Within MACE-MPA-0+D3(BJ) (machine-learned potential), Ga4AlAs5 in I-4m2 (remark: without LO-TO splitting) is found to have a top zone-centre optical mode of 351 cm^-1. LaYRh6Ga4 in P6/mmm was studied in PBE, where its mean atomic volume equals 17.6 Å³/atom. Sr2SnTiO6 in I4/m was studied in PBEsol, where its mass per unit volume equals 5.831 g/cm3, its mean NN distance equals 2.089 angstrom, its unit cell dimension a equals 5.576 angstrom, its cell length c equals 8.020 angstrom and its Sn-site bond length averaged over the 6 nearest neighbours equals 2.052 angstrom. K2SeO in P6_3mc, hexagonal was studied in TPSS, where its electron effective mass m* equals 0.73 m0. Within PET-MAD-S 1.6 (machine-learned potential), Ni3Cu3Sn2 in Pm (+2% uniaxial strain along [100]) is found to have a strain energy Es of 1.501 meV atom⁻¹ and a uniaxial normal stress (compression negative) of 1.843 GPa. Pb3ZnS3Se in Pm, monoclinic was studied in PBEsol, where its calculated lowest direct band-gap energy E_dir equals 1.263 eV. Within PBEsol, a sheet of ordered MoSe0.5S1.5 (uniaxial strain of +1.2% parallel to the shortest primitive vector) (remark: doubtful) is found to have an EA of 3.91 eV. caesium silver antimony bromide double perovskite in Fm-3m, cubic (biaxial ε∥ = -1%, (001) plane) was studied in HSE06@PBE, where its calculated lowest direct band-gap energy E_dir equals 2.686 eV. Within PET-OMat-S+D3(BJ) (machine-learned potential), trigonal elemental selenium in P3_221, trigonal (biaxial ε∥ = -0.8%, (10-10) plane) is found to have a mean atomic volume of 25.2 Å³/atom. Experimentally, unstrained Se (P3121) has a volume of 27.26 Å³/atom (diffraction). Within MACE-MPA-0 (machine-learned potential), Mn2CoCuSb2 in P-4m2, tetragonal (+3% biaxial (100) strain at constant perpendicular cell length) is found to have a strain energy Es of 17.95 meV atom⁻¹ and a mean biaxial stress (tension positive) of 5.031 GPa. Pb3ZrTi2O9 in Pmm2, orthorhombic (biaxial ε∥ = -1%, (001) plane) was studied in r2SCAN (remark: doubtful), where its hole effective mass mh* harmonically averaged over directions equals 0.540 m0. Within HSE06@PBE, a sheet of ordered GaSe0.5S0.5 (+1.5% equibiaxial in-plane strain) is found to have a calculated bandgap of 2.84 eV. Na2TaNbO6 in R-3, rhombohedral (uniaxial strain ∥ [0001]: -2%) was studied in LDA (remark: doubtful: the result may have an error that comes from the set-up or the analysis), where its electron effective mass m* equals 0.50 m0. ScVAs2 in R-3m, rhombohedral was studied in PET-OMat-S (machine-learned potential) (remark: without LO-TO splitting), where its top zone-centre optical mode equals 250 cm^-1. A sheet of ZrSe3 (-0.8% biaxial strain in its plane) was studied in optB86b-vdW, where its calculated bandgap equals 0.20 eV. TaCo2 in Fd-3m, cubic was studied in PBE, where its magnetic moment per atom equals 0.15 μ_B/atom. Mo2Co2Ni in I4/mmm, tetragonal (biaxial ε∥ = +1.5%, (110) plane) was studied in PBEsol, where its strain component in the direction normal to (110) equals -2.241 %. Within PBE, Au3TaS2Te2 in Cmm2 is found to have an electron effective mass m* of 0.24 m0. Within PBE, Cd4SSeTe2 in P2/m, monoclinic is found to have a Cd-site bond length averaged over the 6 nearest neighbours of 2.943 angstrom. ordered Ga0.5Al0.5N in Cm, monoclinic (Cm atomic arrangement with 50% mixed pairs) was studied in PBEsol, where its formation enthalpy equals -1.07 eV atom⁻¹. Within r2SCAN, Sr2Zr2SSe5 in Amm2 (remark: doubtful) is found to have a N(E) within ~0.2 eV of EF of 0.065 states/eV per atom. Within HSE06@PBE, SnPt2S6 in P-31m, trigonal (biaxial ε∥ = +1%, (0001) plane) is found to have a calculated bandgap of 1.32 eV. Within PBEsol, chromium dichloride in Pnn2, orthorhombic is found to have a longest Cl–neighbour distance in the first coordination sphere of 2.357 angstrom. Mg3CdZn2O6 in P3m1, trigonal (uniaxial strain ∥ [11-20]: +1%) was studied in PBE, where its unit cell dimension a equals 3.342 angstrom, its cell length c equals 16.06 angstrom, its mass per unit volume equals 4.375 g/cm3, its mean NN distance equals 2.011 angstrom, its smallest first-neighbour distance of cadmium equals 2.162 angstrom and its longest Cd–neighbour distance in the first coordination sphere equals 2.268 angstrom. GaAlAsSb in P3m1, trigonal (uniaxial strain ∥ [1-100]: +2.4%) was studied in PET-MAD-S 1.6 (machine-learned potential), where its mean atomic volume equals 26.5 Å³/atom. w-boron nitride in P6_3mc, hexagonal was studied in LDA, where its θD^el equals 1953 K. When it is measured, the Debye temperature is 1460 K (w-BN (wurtzite)). CsCl-type RhIn in Pm-3m, cubic was studied in vdW-DF-C09, where its mean atomic volume equals 16.5 Å³/atom. Measurements on it find a volume of 16.32 Å³/atom (diffraction). Within GFN1-xTB (tight binding), alpha-trisilicon tetranitride is found to have a mean atomic volume of 11.4 Å³/atom. Experimentally, it has a volume of 10.49 Å³/atom (diffraction). VSn2S6 in P-3m1, trigonal (at p = 1 GPa) was studied in rev-vdW-DF2, where its mean atomic volume equals 20.5 Å³/atom. coesite (silicon(IV) oxide) was studied in PBEsol, where its mean atomic volume equals 11.6 Å³/atom. Experiment gives it a volume of 11.38 Å³/atom (diffraction). Mg6S3Se2Te in P4/mmm, tetragonal was studied in SevenNet-l3i5 (machine-learned potential), where its polycrystalline shear modulus in the Voigt-Reuss-Hill approximation equals 35.74 GPa, its E_Hill equals 90.51 GPa, its second-order elastic constant C11 equals 114.4 GPa, its second-order elastic constant C12 equals 40.28 GPa, its second-order elastic constant C13 equals 40.19 GPa and its second-order elastic constant C33 equals 110.4 GPa. Within LDA, palladium ditelluride in P-3m1, trigonal is found to have a N(E) within ~0.2 eV of EF of 0.483 states/eV per atom and a ⟨vF⟩ of 6.781 10⁵ m/s.